Calculated properties

rutile WO2 [P42/mnm]; r²SCAN; volume: 11.0 Å³/atom; vs measured: WO2 (P21/c): volume 11.09 Å³/atom (diffraction)
RbLaIn4I8 [Pnnm]; r2SCAN+rVV10; calculated minimum vertical gap between the valence and conduction bands: 1.98 eV
Cu2AuVSe4 [P31], temperature: 300; Boltzmann equation in PET-MAD, on a structure that the potential relaxed and DFT didn't; MLIP-BTE fraction of phonon thermal conductivity arising from intermode tunneling at 300 K: 13.92 %; τ_4ph⁻¹/τ_tot⁻¹ for heat-carrying phonons at T = 300 K (machine-learned potential, Boltzmann equation): 23.6 %; cutoff MFP giving half of the total lattice thermal conductivity at 300 K by the BTE with a machine-learned force field: 60.8 nm; MLIP lattice thermal conductivity in the a direction at 300 K from the phonon BTE: 0.70 W/mK; lattice thermal conductivity along the b axis at 300 K from the Boltzmann transport equation with a machine-learning potential: 0.70 W/mK; c-axis phonon thermal conductivity κ_ph at T = 300 K (Boltzmann transport equation, MLFF): 1.04 W/mK
Ti2Mo2C3 (31-1) surface [C2/m]; r²SCAN; electron work function: 4.00 eV
CrHfSbO6 [P21/c]; r2SCAN+U (remark: without scattering by spins); lattice thermal conductivity along the a axis at 300 K from the Boltzmann transport equation with r2SCAN+U: 9.24 W/mK; lattice contribution to the thermal conductivity along b at 300 K (Peierls–Boltzmann equation, r2SCAN with a Hubbard U correction): 9.79 W/mK; c-axis lattice thermal conductivity at 300 K from the Boltzmann transport equation with r2SCAN+U: 10.55 W/mK; largest principal value of the r2SCAN+U BTE lattice thermal conductivity tensor at 300 K: 10.60 W/mK; average κ_L at 300 K without isotope scattering (r2SCAN+U, phonon BTE): 9.90 W/mK
Zr3AlN [Cmcm]; r²SCAN; shear modulus: 98 GPa; Young's modulus: 240 GPa
LiBiSe2 [P3m1]; HSE06 with spin-orbit coupling where it matters, at 300 K; m*_DOS,e (HSE06): 0.50 m_0
NASICON-type MnTi4(PO4)6; r²SCAN; bulk modulus B: 117 GPa
MnPt3O6 [Cmmm], temperature: 300; Boltzmann equation in PET-OMat, on a structure that the potential relaxed and DFT didn't; MLIP-BTE fraction of phonon thermal conductivity arising from intermode tunneling at 300 K: 0.51 %; τ_4ph⁻¹/τ_tot⁻¹ for heat-carrying phonons at T = 300 K (machine-learned potential, Boltzmann equation): 6.0 %; cutoff MFP giving half of the total lattice thermal conductivity at 300 K by the BTE with a machine-learned force field: 119.2 nm; MLIP lattice thermal conductivity in the a direction at 300 K from the phonon BTE: 31.34 W/mK; lattice thermal conductivity along the b axis at 300 K from the Boltzmann transport equation with a machine-learning potential: 22.70 W/mK; c-axis phonon thermal conductivity κ_ph at T = 300 K (Boltzmann transport equation, MLFF): 40.39 W/mK
TlTe [R3m]; Boltzmann transport with scattering in proportion to the density of states (r2SCAN's bands fitted to HSE06's, with spin-orbit coupling); S (undoped, T = 300 K, τ⁻¹ ∝ DOS): 26 μV K⁻¹; Seebeck coefficient at 300 K and an electron concentration of 10²⁰ cm⁻³ with a scattering rate proportional to the density of states: -40 μV K⁻¹; Seebeck coefficient at 300 K and a hole concentration of 10²⁰ cm⁻³ (scattering rate proportional to the DOS): 26 μV K⁻¹
LiSrSb [Pnma]; r2SCAN+rVV10; magnetization M: 0.00 μ_B/atom
MgSb2Te4 [R-3m]; Boltzmann equation in r2SCAN+rVV10; r2SCAN BTE coherent share of κ_lat at 300 K: 9.93 %; κ_L,max/κ_L,min at 300 K (r2SCAN, BTE): 2.96; r2SCAN BTE phonon thermal conductivity κ_ph in the direction of poorest heat conduction at 300 K: 0.68 W/mK; ⟨Γ/ω⟩ (phonon BTE, r2SCAN, 300 K): 3.80 %; average κ_L at 300 K (BTE, r2SCAN): 1.57 W/mK
In3S4 [P3m1]; GGA-PBEsol; bulk modulus B: 56 GPa
Ba2SmMoO6 [C2/m]; r2SCAN+U; bulk modulus B: 139 GPa
La2NiMnO6 [P21/c]; r2SCAN+U, averaged at 300 K; average hole effective mass: 1.02 m_0
KCu2Se2 (102) surface [I4/mmm]; r2SCAN+rVV10; E_surf: 0.47 J m-2
Li4Al2Ti5Nb4O25 [P1]; r²SCAN; volume: 11.7 Å³/atom
MgCdZnAs2 [I41/acd]; r²SCAN; crystal density: 5.06 g/cm³; formation energy with respect to competing phases: 19 meV/atom; cohesive energy of the solid: 2.39 eV/atom
alpha-Al2O3 [R-3c]; r²SCAN; electronic contribution to the dielectric constant from r2SCAN: 3.06; vs measured: electronic permittivity 3.1 (single crystal, 300 K)
KSc2Te3 [P-3m1]; r2SCAN+rVV10; magnetization M: 0.00 μ_B/atom
Cs3Ag2 [C2/m]; GGA-PBEsol; shear modulus: 3 GPa; Young's modulus: 7 GPa
MgBeSe2 [I-42d], temperature: 300, mass of: Mg, mass: 108.0; Boltzmann equation in PET-MAD, on a structure that the potential relaxed and DFT didn't, with Mg's mass set to 108; relative coherence contribution to the lattice thermal conductivity at 300 K (BTE, machine-learned potential, mass of one element modified): 1.35 %; proportion of heat-carrying phonon scattering due to 4-phonon interactions at 300 K (Peierls-Boltzmann equation, machine-learning force field, one element assigned a different mass): 6.4 %; Λ_50 at 300 K (phonon BTE, MLIP, mass of one element changed): 136.1 nm; phonon BTE thermal conductivity in the a direction at 300 K from an ML potential with a modified mass for one atomic species: 10.78 W/mK; MLIP-based phonon thermal conductivity in the b direction at 300 K from Boltzmann transport theory with one element's mass artificially altered: 10.78 W/mK; κ_lat,c (300 K, BTE, ML potential, mass substitution on one element): 8.70 W/mK
SbS2 [P-3m1]; r2SCAN+rVV10; crystal density: 4.38 g/cm³; cohesive energy of the solid: 3.13 eV/atom; Fermi-level density of states: 0.538 per eV per atom
NaMgCdAlTe4 [I-4]; r2SCAN with the gap of HSE06, with independent particles; film k at 248 nm: 1.53; n_film(248 nm): 2.84
AgAuAs2Te2 [C2]; r2SCAN+rVV10; volume: 25.5 Å³/atom
double perovskite Ba2ScSbO6; r²SCAN; magnetization M: 0.00 μ_B/atom
ScTi3Zn4 (310) surface [Im-3m]; GGA-PBEsol; E_surf: 2.02 J m-2
Hf4Te3Se5 [R3m]; r²SCAN; crystal density: 7.27 g/cm³; formation energy with respect to competing phases: 32 meV/atom; Fermi-level density of states: 0.01 per eV per atom
CuMg2Se6 [Pnnm], wavelength: 555, thickness: 200; r2SCAN+rVV10; CIELAB b*: 5; C*: 6; solar-weighted absorptance of a planar surface: 74 %; visible light transmittance of a film 200 nm thick: 1 %; hyperbolic bandwidth: 0.00 eV; polarised reflectance contrast ΔR at 555 nm: 11 points
TiV2O7 [Pbca]; r2SCAN+U; volume: 16.0 Å³/atom
MgWO4 (magnesium tungstate) [C2/m]; r2SCANh; formation energy per atom: -2.59 eV/atom; vs measured: MgWO4 (P2/c): formation enthalpy -1516 kJ/mol (298 K)
Hf6Se2S [P-3m1]; r²SCAN; crystal density: 11.47 g/cm³; formation energy with respect to competing phases: 16 meV/atom; cohesive energy of the solid: 6.18 eV/atom; Fermi-level density of states: 0.39 per eV per atom